{"formula": "YCuOTe", "sg": "P4/nmm, no. 129", "xc": "GGA-PBEsol", "V/N [A^3/atom]": 18.0}
{"formula": "NaRhSe2", "sg": "R-3m, no. 166", "xc": "HISS", "V/N [A^3/atom]": 20.2}
{"formula": "TaWMo2", "sg": "C2/m, no. 12", "xc": "optB88-vdW", "V/N [A^3/atom]": 16.4}
{"formula": "CrB4", "sg": "Immm, no. 71", "case": "biaxially strained by -1.6% in the (001) plane", "xc": "HSE", "V/N [A^3/atom]": 7.0, "experimental value": "unstrained CrB4 (Immm): volume 7.45 Å³/atom (diffraction)"}
{"formula": "ZnTe", "sg": "P63/mmc, no. 194", "xc": "SevenNet-l3i5 (machine-learned potential)", "V/N [A^3/atom]": 24.2, "experimental value": "ZnTe (F-43m): volume 28.22 Å³/atom (diffraction)"}
{"formula": "In3NPAs", "sg": "Imm2", "xc": "GGA-PBEsol", "V/N [A^3/atom]": 22.5}
{"formula": "Ga2SiSe", "sg": "I-42d, no. 122", "case": "biaxially strained by -1% in the (100) plane", "xc": "PBEsol+D3", "V/N [A^3/atom]": 22.8}
{"formula": "Cu2BiAlOSe3", "sg": "P1", "xc": "r²SCAN", "V/N [A^3/atom]": 20.5}
{"formula": "BeZn2Te3", "sg": "P3m1, no. 156", "case": "at 1.5 GPa", "xc": "PET-MAD-S 1.6+D3(BJ) (machine-learned potential)", "V/N [A^3/atom]": 25.4}
{"formula": "Cu6Zn2N", "sg": "Fm-3m, no. 225", "xc": "r²SCAN+rVV10", "V/N [A^3/atom]": 11.5}
{"formula": "PbZn3Te4", "sg": "R3m", "xc": "r²SCAN+rVV10", "V/N [A^3/atom]": 31.8}
{"formula": "TiSiC2", "sg": "P-4m2, no. 115", "case": "-1% uniaxial strain parallel to [001]", "xc": "GGA-PBEsol", "V/N [A^3/atom]": 11.6}
{"formula": "Ta4Ru3Al", "sg": "P4/mmm, no. 123", "xc": "SCAN+rVV10", "V/N [A^3/atom]": 15.8}
{"formula": "CaWO4", "sg": "I41/a, no. 88", "xc": "GGA-PBEsol", "V/N [A^3/atom]": 12.8, "experimental value": "volume 13.03 Å³/atom (diffraction)"}
{"formula": "TiIr4Pt", "sg": "F-43m, no. 216", "xc": "GGA-PBEsol", "V/N [A^3/atom]": 15.4}
{"formula": "half-Heusler NbRuSb", "xc": "rSCAN", "V/N [A^3/atom]": 19.4}